Calculated properties

r²SCAN+rVV10 run on trigonal HfPt2SSe5 (#156) finished: density = 8.236 g/cm³, mean distance to the nearest neighbour = 2.541 Å, lattice constant a = 3.698 Å, lattice constant c = 16.95 Å, mean distance from the Hf site to its 6 nearest neighbours = 2.656 Å
r²SCAN+D3(BJ) run on monoclinic C28H20F4N6 (#11), at 3 GPa (remark: doubtful: the cell isn't fully relaxed) finished: volume = 8.6 Å³/atom; vs lab value: C28H20F4N6 (P21/m) at ambient pressure: volume = 10.20 Å³/atom (100 K, diffraction)
DFT-PBEsol run on GeMoF6 (R-3) finished: net moment = 0.25 μB/atom
DFT-PBEsol run on tetragonal Ba2CuFeO3S (#129) finished: volume = 15.9 Å³/atom
PBEsol+DMFT run on SnTi3Se6Te2 (P3m1), at 4.5 GPa finished: largest lasting moment of a d shell in the paramagnet = 0.102 μB, largest instantaneous moment of a d shell = 1.518 μB, mass enhancement of the quasiparticles = 1.087
DFT-HSE06 run on K3Ag2AuAs2 (P21/m) finished: energy of formation = -0.46 eV/atom
PET-OMat-S (machine-learned potential) run on tetragonal CrFe5Tl2 (#139) finished: energy of formation = 0.41 eV/atom
OFR2 run on trigonal VCrGaC (#156), P3m1 configuration, 33% heteroatomic pairs finished: density of states within about 0.4 eV of the Fermi level = 0.775 states/eV per atom
PET-OMat-S (machine-learned potential) run on Li2BrI (P4/mmm) finished: bulk modulus = 21 GPa
DFT-PBEsol run on orthorhombic BaEr2CuO5 (#71) finished: largest spin moment on one atom = 2.846 μB
DFT-HSE06 run on rhombohedral ordered Ba0.8Ca0.2Te (#166), (0001)-plane biaxial strain: +3% finished: lattice constant a = 5.030 Å, lattice constant c = 58.19 Å, density = 4.795 g/cm³, mean distance to the nearest neighbour = 3.475 Å, shortest distance from Ba to its first shell of neighbours = 3.532 Å, longest distance from Ba to its first shell of neighbours = 3.533 Å
r²SCAN+D3(BJ) run on CH6N3O4Re (P-1), at 4 GPa finished: volume = 8.7 Å³/atom; vs lab value: CH6N3O4Re (P-1) at ambient pressure: volume = 10.30 Å³/atom (100 K, diffraction)
rev-vdW-DF2 run on cubic CO2 (#225) finished: energy of formation = 2.06 eV/atom
DFT-r2SCAN run on monoclinic Sn7Ge5 (#8) finished: lattice constant a = 6.204 Å, lattice constant b = 5.555 Å, lattice constant c = 16.98 Å, density = 6.880 g/cm³, mean distance to the nearest neighbour = 2.758 Å, β of the conventional cell = 100.0 °
HSE06+D3(BJ) run on Sn4S5Se2Te (P3m1), -2.25% uniaxial strain along [11-20] finished: calculated band gap = 0.00 eV
DFT-HSE06 run on tetragonal U2RuGa8 (#123), uniaxial strain ε = +1.6% along [001] (remark: not the ground state) finished: density of states within about 0.4 eV of the Fermi level = 0.316 states/eV per atom, spin polarisation near the Fermi level = -3.12 %